First-principles data

MACE-MPA-0 (machine-learned potential) predicts that InB₅P₂Sb₄ [P3m1, No. 156] (remark: without LO-TO splitting) has a highest phonon wavenumber at q = 0 (without LO–TO splitting) of 603 cm^-1.

PBE predicts that InScO3 [P63/mmc] has a ρ of 5.235 g/cm3, a mean nearest-neighbor separation of 2.103 Å, a cell length a of 3.461 Å, a cell length c of 12.71 Å and an average Sc-site bond length (5 nearest neighbors) of 2.051 Å.

PET-OMat-S (machine-learned potential) predicts that Ga₄Ta₃Zr₃ [Amm2, No. 38] (+1.6% biaxial strain in the (001) plane, other dimensions held) has an E_strain of 8.970 meV/atom and an average of the two in-plane principal stresses (tension taken as positive) of 4.723 GPa.

GW (G0W0 from PBE) gives zinc-blende GaP [F-43m] a calculated E_g (direct) of 2.778 eV. In the lab, it shows a smallest direct gap of 2.9 eV (300 K).

PBEsol predicts that a two-dimensional crystal of tin(II) sulfide (SnS) (+0.8% uniaxial strain along a shortest lattice vector) has a VBM depth below vacuum of 4.5 eV.

PBE+U gives VCdKF₇ [Cmcm, No. 63] a cell length a of 6.747 Å, a unit-cell parameter b of 10.77 Å and a cell length c of 8.356 Å.

SevenNet-0 (machine-learned potential) gives nickel (Ni) a bulk modulus B of 225 GPa. Experiment gives Ni (Fm-3m) a bulk modulus of 186 GPa.

PBE predicts that a two-dimensional crystal of SnZrHfSe₆ (+4.5% biaxial strain in its plane) has an electron affinity (EA) of 5.4 eV.